According to MACE-MPA-0 (machine-learned potential), As2Ge2Te5 in P3m1 (P3m1 order with 14% unlike pairs) (remark: doubtful: it includes the strain energy of another functional's geometry) has an energy of formation of -0.06 eV/atom. At the DFT (PBEsol) level, rhombohedral BiFeO3 (-1.5% biaxial strain in the (0001) plane) (remark: doubtful) shows a hole mass (harmonic mean over directions) of 2.434 m_e. At the MACE-MPA-0 (machine-learned potential) level, ZrWMo2N4 in P2/m (at 4.5 GPa) shows a volume of 10.5 Å³/atom. In experiments on unstrained B2W (P63/mmc), the band gap is 0 eV (metallic, no gap). According to DFT-LDA, hP12-B2W (+1% biaxial strain in the (10-10) plane) has a computed band gap of 0.00 eV. According to DFT (r2SCAN), an atomically thin sheet of SSe3SiSn (+2.4% biaxial strain in its plane) has an energy relative to the unstrained cell of 13.51 meV/atom and a mean in-plane stress, positive in tension of 2.285 N/m. At the DFT (r2SCAN) level, Pb2HfSnO6 in P4/mmm (on the lattice of Pb2TiSnO6) shows a mean distance to the nearest neighbour of 2.165 Å and a mean distance from the Hf site to its 6 nearest neighbours of 2.011 Å. As measured, Mn (γ) has an ordered moment of 2.4 μB (for Mn, antiferromagnetic). According to DFT-LDA, Mn in Im-3m (remark: not the ground state) has a density of states within about 0.2 eV of the Fermi level of 2.161 states/eV per atom, a mean Fermi velocity of 2.728 10⁵ m/s, a spin polarisation near the Fermi level of 36.99 % and a largest spin moment on one atom of 0.647 μB. At the mBJ level, cubic double perovskite NiO6Sr2W (remark: doubtful) shows a mean electron mass of 3.32 m_e. According to MACE-MPA-0 (machine-learned potential), Co2Cu2Ni in Imm2 (+1% biaxial strain in the (010) plane, other dimensions held) has an energy relative to the unstrained cell of 2.661 meV/atom and a mean in-plane stress, positive in tension of 3.664 GPa. At the DFT (PBE) level, ScVZn2 in P4/mmm (on the lattice of ScVCu2) shows a density of states within about 0.2 eV of the Fermi level of 0.868 states/eV per atom and a mean Fermi velocity of 1.666 10⁵ m/s. According to DFT (PBE), Mg4Se3Te in R3m has a volume of 28.7 Å³/atom. At the HSE06@PBE level, an atomically thin sheet of Bi2BrCl4I (+0.5% biaxial strain in its plane) (remark: doubtful) shows an electron affinity of 3.97 eV.